DFT results

Task: estimate the r2SCAN result for TiSiC2 (P3m1).
Answer: unit-cell parameter a 3.237 Å, lattice constant c 5.143 Å, mass per unit volume 3.557 g/cm3, mean NN distance 1.916 Å, shortest Ti–X distance (X in the first shell) 1.974 Å and d_max from Ti to its first coordination shell 2.115 Å

Task: estimate the PBEsol result for B2 RuAl (Pm-3m) (external pressure of 5 GPa).
Answer: unit-cell parameter a 2.954 Å, mass per unit volume 8.247 g/cm3, mean NN distance 2.558 Å, shortest Al–X distance (X in the first shell) 2.558 Å, d_max from Al to its first coordination shell 2.558 Å and ΔV/V0 -2.140 %
As measured, RuAl (Pm-3m) at ambient pressure has a = 2.992 Å (quoted from Fleischer et al.). As measured, RuAl (CsCl type (B2), Pm-3m) at ambient pressure has a density of 7.87 g/cm³ (theoretical density).

Q: What does PBEsol give for Mg2Si (Fm-3m)?
A: The unit-cell parameter a is 6.320 Å, the mass per unit volume is 2.018 g/cm3, the mean NN distance is 2.737 Å, the shortest Si–X distance (X in the first shell) is 2.737 Å and the d_max from Si to its first coordination shell is 2.737 Å.
In experiments on it, a = 6.34 Å (300 K) and the density is 2 g/cm³ (antifluorite).

Q: What does PBEsol give for hcp Mg (+3% biaxial strain parallel to (0001))?
A: The unit-cell parameter a is 3.277 Å, the lattice constant c is 5.045 Å, the mass per unit volume is 1.720 g/cm3, the mean NN distance is 3.153 Å, the shortest Mg–X distance (X in the first shell) is 3.153 Å and the d_max from Mg to its first coordination shell is 3.277 Å.
Experiment gives unstrained Mg (HCP, P63/mmc) a density of 1.74 g/cm³ (298 K). Experiment gives unstrained Mg (hex, P63/mmc) a = 3.21 Å.

Q: What does PBEsol give for BaAu5 (P6/mmm)?
A: The unit-cell parameter a is 5.716 Å, the lattice constant c is 4.535 Å, the mass per unit volume is 14.52 g/cm3 and the mean NN distance is 2.887 Å.
As measured, BaAu5 (P6/mmm) has a = 5.69, c = 4.54 Å (CaZn5 type).

Q: What does PBEsol give for rutile-type ZnF2?
A: The unit-cell parameter a is 4.719 Å, the lattice constant c is 3.129 Å, the mass per unit volume is 4.928 g/cm3, the mean NN distance is 2.028 Å, the shortest F–X distance (X in the first shell) is 2.028 Å and the d_max from F to its first coordination shell is 2.040 Å.
In experiments on it, a = 4.7, c = 3.13 Å (rutile) and the density is 4.9 g/cm³ (tetragonal).

Task: estimate the PBEsol result for rock-salt PbTe (Fm-3m).
Answer: unit-cell parameter a 6.428 Å, mass per unit volume 8.373 g/cm3 and mean NN distance 3.214 Å
Experimentally, PbTe (Fm-3m) has a = 6.462 Å (rocksalt, 300 K) and a density of 8.16 g/cm³ (300 K).

Task: estimate the PBEsol result for B2AsSb (R3m) (external pressure of 2 GPa).
Answer: unit-cell parameter a 3.526 Å, lattice constant c 17.32 Å, mass per unit volume 5.832 g/cm3, mean NN distance 2.105 Å, shortest As–X distance (X in the first shell) 2.044 Å and d_max from As to its first coordination shell 2.137 Å

Q: What does PBEsol give for marcasite-type RuAs2 (-2.25% biaxial strain parallel to (100))?
A: The unit-cell parameter a is 5.519 Å, the b lattice parameter is 6.032 Å, the lattice constant c is 2.900 Å, the mass per unit volume is 8.631 g/cm3, the mean NN distance is 2.403 Å and the shortest Ru–X distance (X in the first shell) is 2.403 Å.
In the lab, RuAs2 (Pnnm) shows a = 5.428, b = 6.183, c = 2.969 Å (diffraction, on the paper's own axes). In the lab, unstrained RuAs2 (marcasite, Pnnm) shows a density of 8.25 g/cm³ (from X-ray cell).

Q: What does PBEsol give for hexagonal La2O3?
A: The unit-cell parameter a is 3.905 Å, the lattice constant c is 6.036 Å, the mass per unit volume is 6.789 g/cm3, the mean NN distance is 2.418 Å, the shortest O–X distance (X in the first shell) is 2.348 Å and the d_max from O to its first coordination shell is 2.697 Å.
Experimentally, it has a = 3.938, c = 6.136 Å (hexagonal, precipitate in Ti alloy) and a density of 6.51 g/cm³ (theoretical full density).

Q: What does PBEsol give for LaGa2 (P6/mmm)?
A: The unit-cell parameter a is 4.273 Å, the lattice constant c is 4.379 Å, the mass per unit volume is 6.675 g/cm3 and the mean NN distance is 2.744 Å.
Experimentally, LaGa2 (P6/mmm) has a = 4.329 Å (hexagonal).

Q: What does PBEsol give for cubic antiperovskite Ca3NSb (-1% biaxial strain parallel to (111))?
A: The unit-cell parameter a is 4.786 Å, the mass per unit volume is 3.879 g/cm3, the mean NN distance is 2.588 Å, the shortest Ca–X distance (X in the first shell) is 2.393 Å, the d_max from Ca to its first coordination shell is 2.393 Å and the out-of-plane strain normal to (111) is 0.427 %.
Experiment gives unstrained Ca3NSb (Pm-3m) a = 4.854 Å (powder X-ray diffraction).